Compound & Space group & System & Method & Remark & Result & observed \\
\hline
face-centered cubic Ag & - & - & AM05 & - & average DOS within approximately ±0.2 eV of the Fermi level 0.258 states/eV per atom; average band velocity magnitude at EF 14.52 10⁵ m/s; second-order elastic constant C11 130.5 GPa; second-order elastic constant C12 100.3 GPa; second-order elastic constant C44 58.37 GPa & C11 = 122 GPa (fcc), C12 = 93 GPa (single crystal, 300 K), C44 = 46.1 GPa \\
SbNbCl₈ & #12 & - & PBE+D3(BJ) & - & average DOS within approximately ±0.2 eV of the Fermi level 0.293 states/eV per atom & - \\
RuNbO₄ & #65 & - & PBEsol & - & average DOS within approximately ±0.2 eV of the Fermi level 0.685 states/eV per atom; degree of spin polarisation around EF -21.20 %; max. atomic spin moment ms 0.302 μB & - \\
Cu₄S₂SeTe & #156 & - & SCAN & - & average DOS within approximately ±0.2 eV of the Fermi level 0.681 states/eV per atom & - \\
BaAl₄ & #139 & +3% isotropic strain within the (001) plane & PBE & - & average DOS within approximately ±0.2 eV of the Fermi level 0.326 states/eV per atom & - \\
Ag₃Cu₃Sn₂ & #25 & +2.25% shear, axes [010] and [100] & PBE & - & average DOS within approximately ±0.2 eV of the Fermi level 0.282 states/eV per atom; total energy per atom referenced to zero strain 1.103 meV per atom; τ 0.875 GPa & - \\
NbZrV₂Si₄ & #25 & - & r2SCAN & - & average DOS within approximately ±0.2 eV of the Fermi level 0.613 states/eV per atom & - \\
Ti₂NbN₃ & #164 & -0.5% isotropic strain within the (0001) plane & PBEsol & - & average DOS within approximately ±0.2 eV of the Fermi level 0.453 states/eV per atom & - \\
CoNiC₄ & #166 & - & LDA & - & average DOS within approximately ±0.2 eV of the Fermi level 0.542 states/eV per atom & - \\
LaNi₄Cu & #187 & - & PBEsol & - & average DOS within approximately ±0.2 eV of the Fermi level 0.945 states/eV per atom; degree of spin polarisation around EF -31.60 %; max. atomic spin moment ms 0.185 μB & - \\
Fe4Ni & R-3m & - & PBE & doubtful & average DOS within approximately ±0.2 eV of the Fermi level 1.033 states/eV per atom; degree of spin polarisation around EF -58.47 % & - \\
MnCoPtNi & #47 & - & PBEsol & - & average DOS within approximately ±0.2 eV of the Fermi level 1.116 states/eV per atom; degree of spin polarisation around EF 32.76 %; max. atomic spin moment ms 2.783 μB & - \\
L12-ordered Au₃Cu & - & +2% uniaxial deformation along [001] & PBEsol & - & average DOS within approximately ±0.2 eV of the Fermi level 0.311 states/eV per atom; average band velocity magnitude at EF 8.293 10⁵ m/s; total energy per atom referenced to zero strain 1.024 meV per atom; uniaxial stress σ (positive in tension) 1.338 GPa & - \\
BaFe₂ZrO₆ & #123 & - & PBEsol & - & average DOS within approximately ±0.2 eV of the Fermi level 0.522 states/eV per atom; degree of spin polarisation around EF -62.47 %; max. atomic spin moment ms 2.232 μB & - \\
MgCu2 & Fd-3m & - & LDA (VWN) & - & average DOS within approximately ±0.2 eV of the Fermi level 0.404 states/eV per atom & - \\
VTaO4 & Cmmm & +2.4% uniaxial strain along [001] & PBE & doubtful: the average over energy may be far from the value at the Fermi level itself, and can even change the other way & average DOS within approximately ±0.2 eV of the Fermi level 0.610 states/eV per atom & - \\
zinc-blende NbN & #216 & - & r2SCAN & - & average DOS within approximately ±0.2 eV of the Fermi level 0.655 states/eV per atom; average band velocity magnitude at EF 3.849 10⁵ m/s & - \\
cubic perovskite SrNbO₃ & - & - & PBEsol & - & average DOS within approximately ±0.2 eV of the Fermi level 0.233 states/eV per atom; polycrystalline shear modulus in the Voigt-Reuss-Hill approximation 86.25 GPa; Young's modulus (Voigt–Reuss–Hill average) 224.6 GPa; second-order elastic constant C11 373.6 GPa; second-order elastic constant C12 96.55 GPa; second-order elastic constant C44 62.18 GPa & - \\
CaLaSn₆ & #123 & +2% isotropic strain within the (110) plane & PBEsol & - & average DOS within approximately ±0.2 eV of the Fermi level 0.497 states/eV per atom; total energy per atom referenced to zero strain 7.308 meV per atom; average in-plane stress (σxx + σyy)/2 (tensile > 0) 2.111 GPa & - \\
Al₂Cu & #164 & +4.5% isotropic strain within the (112̄0) plane & revTPSS & - & average DOS within approximately ±0.2 eV of the Fermi level 0.267 states/eV per atom; average band velocity magnitude at EF 10.37 10⁵ m/s & - \\
Zr₂NbC & #194 & in the Zr₂VC lattice & PBEsol & - & average DOS within approximately ±0.2 eV of the Fermi level 0.830 states/eV per atom & - \\
NbSiC2 & P3m1 & - & PBE & - & average DOS within approximately ±0.2 eV of the Fermi level 0.377 states/eV per atom & - \\
Li₂Si & #166 & - & LDA (VWN) & - & average DOS within approximately ±0.2 eV of the Fermi level 0.183 states/eV per atom & - \\
PtPdSi2 & Pmn21 & +2.4% biaxial strain in the (100) plane, other dimensions held & PBEsol & - & average DOS within approximately ±0.2 eV of the Fermi level 0.254 states/eV per atom; total energy per atom referenced to zero strain 19.41 meV per atom; average in-plane stress (σxx + σyy)/2 (tensile > 0) 8.497 GPa & - \\
Ti₄C₃ & #160 & +2% uniaxial deformation along [0001] & PBEsol & - & average DOS within approximately ±0.2 eV of the Fermi level 0.393 states/eV per atom; total energy per atom referenced to zero strain 3.634 meV per atom; uniaxial stress σ (positive in tension) 5.243 GPa & - \\
β-Zr & Im-3m & - & rev-vdW-DF2 & - & average DOS within approximately ±0.2 eV of the Fermi level 1.836 states/eV per atom; average band velocity magnitude at EF 4.022 10⁵ m/s & - \\
LaPd₅ & #191 & under biaxial strain of +3% in the (0001) plane, other dimensions fixed & SCAN & - & average DOS within approximately ±0.2 eV of the Fermi level 0.838 states/eV per atom; total energy per atom referenced to zero strain 29.79 meV per atom; average in-plane stress (σxx + σyy)/2 (tensile > 0) 8.000 GPa & - \\
Ga2PSb & Cm & on the lattice of In2PSb & LDA & - & average DOS within approximately ±0.2 eV of the Fermi level 0.359 states/eV per atom & - \\
BaSrRu₂O₆ & #38 & - & SCAN & - & average DOS within approximately ±0.2 eV of the Fermi level 0.567 states/eV per atom & - \\
KBiNb2O6 & P4/mmm & at 2.5 GPa & SCAN & - & average DOS within approximately ±0.2 eV of the Fermi level 0.419 states/eV per atom & - \\
Ti₂CoAl & #123 & - & PW91 & - & average DOS within approximately ±0.2 eV of the Fermi level 1.221 states/eV per atom; average band velocity magnitude at EF 2.536 10⁵ m/s & - \\
GeSi₄C₄Sn & #156 & - & r2SCAN & - & average DOS within approximately ±0.2 eV of the Fermi level 0.088 states/eV per atom & - \\